Si7C (Pm), +1% biaxial strain in the (100) plane by PBEsol -> calculated band-gap energy 0.00 eV
parawollastonite-type cadmium metasilicate, +1% [010] uniaxial strain by HSEsol -> calculated band-gap energy 4.29 eV [experiment: unstrained CdSiO3 (P21/c): band gap 5.1 eV (powder, 10 K, synchrotron UV-VUV luminescence excitation edge)]